K2AuP in Cmcm by DD-r2SCANH with spin-orbit coupling -> calculated band gap E_g 1.79 eV
L12 ScIn3 by r2SCAN -> bulk modulus B 65 GPa
YZr3N4 in R-3m, (01-18) surface by r2SCAN -> work function φ 1.91 eV
NaGaSi2O6 in C2/c by r2SCAN -> bulk modulus B 129 GPa; vs experimental value: bulk modulus = 122 GPa (clinopyroxene, 300 K)
LaAgOTe in P4/nmm by HSE06 -> calculated minimum vertical gap between the valence and conduction bands 2.40 eV
Sr-Sn-Bi compound Sr2SnBi2 in Immm by r2SCAN+rVV10 -> ratio of the second-largest to the largest principal plasma energy 0.67, solar absorptivity of a planar surface 51 %, daylight transmittance at a film thickness of 200 nm 0.00 %, −ε_1/ε_2 at 555 nm 0.00, power reflection coefficient at 555 nm 51 %, polarization-dependent reflectance difference (555 nm) 39 points
Ga2TeS2 in I41md by r2SCAN -> E_f -0.69 eV/atom
Fe-Ir compound FeIr4 in I4/m by r2SCAN -> calculated density 19.76 g/cm3, E_hull (compound itself excluded from the hull) 19 meV/atom, crystal binding energy relative to isolated atoms 6.71 eV/atom, DOS at the Fermi level 0.74 per eV per atom
scandium sulfide Sc5S7 in C2/m by r2SCAN, with independent particles -> imaginary refractive index k of the film at 365 nm 1.25, Re(ñ) of the film at 365 nm 3.51
SrNd2Si2Se8 in Cc, NSP calculation by r2SCAN+rVV10 -> calculated density 5.03 g/cm3
Cu11O2(AsO4)6 in P-1 by r2SCAN+U -> calculated density 5.31 g/cm3, E_hull (compound itself excluded from the hull) 24 meV/atom
NiBe2 in Fddd by r2SCAN -> bulk modulus B 171 GPa
(01-15) ordered Zr0.75Ti0.25N surface in R-3m by PBEsol -> work function φ 2.75 eV
wurtz-stannite Li2CdSnS4, temperature: 300, mass of: Li, mass: 63.5 by Boltzmann equation in the hybrid HSE06, with Li's mass set to 63.5 -> coherence fraction κ_C/κ_L at 300 K (HSE06 phonon BTE, one element's mass changed) 2.59 %, HSE06-BTE ratio of four-phonon to total scattering for heat-conducting modes at T = 300 K, with the mass of one atomic species altered 12.8 %, κ_L-weighted median phonon MFP at 300 K (HSE06 BTE, one element's atomic mass modified) 121.5 nm, κ_lat(300 K) along the a axis from the BTE with HSE06 force constants and mass substitution on one element 6.19 W/(m K), b-axis lattice thermal conductivity κ_lat at 300 K with mass substitution on one element (HSE06, phonon BTE) 3.57 W/(m K), lattice thermal conductivity along the c axis at 300 K (BTE, HSE06) with the atomic mass of one element altered 5.62 W/(m K)
V3Mn3Si2 in R3m, (11-20) surface by r2SCAN -> work function φ 4.70 eV
Th-Cu-Al compound Th2Cu7Al3 in P2/m, (100)-oriented surface by r2SCAN -> surface formation energy 1.71 J/m2